Calculated properties

Cd₄Zn₄Se₇Te [Pmm2] was studied in DFT-PBEsol, where its volume equals 26 Å³ per atom.
AlB2-type ZrB2 [P6/mmm] (-1% uniaxial strain along [0001]) was studied in MS-PBEl, where its density of states within about 0.2 eV of the Fermi level equals 0.107 states/eV per atom, its energy relative to the unstrained cell equals 1.362 meV/atom and its uniaxial stress, positive in tension equals -3.939 GPa.
Within r2SCAN+D3(BJ), Zr₂PtS₄Se₂ [Cm] is found to have a density of 5.541 g/cm³, a mean distance to the nearest neighbour of 2.511 Å, a lattice constant a of 18.27 Å, a lattice constant b of 3.684 Å, a lattice constant c of 5.913 Å and a β of the conventional cell of 91.52 °.
Within DFT (r2SCAN), PtCuGaZn [F4̄3m] (constrained to the PtCuGaAl lattice) is found to have a mean distance to the nearest neighbour of 2.620 Å and a mean distance from the Zn site to its 8 nearest neighbours of 2.620 Å.
GaAl₅As₆ [Pmm2] ((001) in-plane biaxial strain of +1.2%) was studied in DFT-PBEsol, where its lattice constant a equals 4.067 Å, its lattice constant b equals 12.20 Å, its lattice constant c equals 5.599 Å, its density equals 3.909 g/cm³, its mean distance to the nearest neighbour equals 2.468 Å and its shortest distance from Al to its first shell of neighbours equals 2.467 Å.
Within evGW0@r2SCAN, Ga₅As₂Sb₃ [I4̄m2] (+1.6% [110] uniaxial strain) is found to have a calculated band gap of 0.9 eV.
Within HSE06+D3, BiInTe₃ [R3m] is found to have a volume of 33 Å³ per atom.
Within DFT (r2SCAN), L12 PtCu₃ ((110) in-plane biaxial strain of -1%) is found to have a calculated band gap of 0.0 eV. Experimentally, unstrained PtCu3 (ordered L1_2, Pm-3m) has a band gap of 0 eV (metallic, no gap).
Within DFT (LDA), BaZn₂Si [P6₃/mmc] (constrained to the BaLi₂Si lattice) is found to have a density of states within about 0.2 eV of the Fermi level of 0.425 states/eV per atom.
NaPbCoH₆ [F4̄3m] was studied in DFT (r2SCAN), where its volume equals 10 Å³ per atom.
Within SevenNet-l3i5 (machine-learned potential), Pd₃CoPtNi₅ [Pm] ((001) in-plane biaxial strain of -1.5%) is found to have an energy relative to the unstrained cell of 4.228 meV/atom and a mean in-plane stress, positive in tension of -3.634 GPa.
W₆AgSe₈ [R3̄] was studied in DFT (r2SCAN), where its volume equals 21 Å³ per atom.
L12 FePd₃ was studied in DFT (LDA) (remark: doubtful: it includes the strain energy of another functional's geometry), where its energy of formation equals 0.0 eV per atom. Measurements on it find a formation enthalpy of -63.99 kJ/mol (high-temperature direct synthesis calorimetry).
Within hybrid DFT (HSE06), PbCdF₄ [P4/mmm] (at a pressure of 15 GPa) is found to have a lattice constant a of 3.802 Å, a lattice constant c of 5.587 Å, a density of 8.135 g/cm³, a mean distance to the nearest neighbour of 2.315 Å, a shortest distance from F to its first shell of neighbours of 2.291 Å and a longest distance from F to its first shell of neighbours of 2.688 Å.
Within DFT-PBEsol, Y₂Nb₃VGe₄ [C222] is found to have a density of states within about 0.2 eV of the Fermi level of 0.361 states/eV per atom.
KHfCl₃ [P6₃/mmc] was studied in SCAN (remark: doubtful), where its density of states within about 0.2 eV of the Fermi level equals 0.342 states/eV per atom.